Calculated properties

Crystal & Symmetry & Theory & Remark & Result & expt. \\
\hline
CuFeSe2 & #111 & BEEF-vdW & - & Fe spin magnetic moment m_s 2.98 Bohr magnetons & - \\
hexagonal FeGe & #191 & DFT (PBEsol) & - & Fe spin magnetic moment m_s 1.39 Bohr magnetons & ordered moment = 1.5 μB (B35-type hexagonal kagome (CoSn type), single crystal, for Fe, neutron scattering) \\
filled skutterudite LaFe4Sb12 & - & AM05 & - & Fe spin magnetic moment m_s 0.20 Bohr magnetons & - \\
ilmenite FeTiO3 & R-3 & DFT-LDA & - & Fe spin magnetic moment m_s 3.24 Bohr magnetons & ordered moment = 4 μB (for Fe, approximate, neutron diffraction) \\
Heusler Fe2MnSi & - & HSE06+D3 & - & Fe spin magnetic moment m_s 2.52 Bohr magnetons; Mn spin magnetic moment m_s 3.65 Bohr magnetons & ordered moment = 2.3 μB (L2_1 full Heusler, for Mn, neutron diffraction) \\
FeSb2O4 & P42/mbc & vdW-DF2 & - & Fe spin magnetic moment m_s 3.37 Bohr magnetons & ordered moment = 3.8 μB (for Fe, roughly, at 4.2 K, by neutron diffraction, on a powder) \\
orthorhombic perovskite TmFeO3 & - & PBE0 & 4f moments left out & Fe spin magnetic moment m_s 3.98 Bohr magnetons & - \\
Fe2SiO4 & #62 & MS2 & - & Fe spin magnetic moment m_s 0.00 Bohr magnetons & ordered moment = 4.27 μB (olivine, for Fe, 40 K, neutron powder diffraction) \\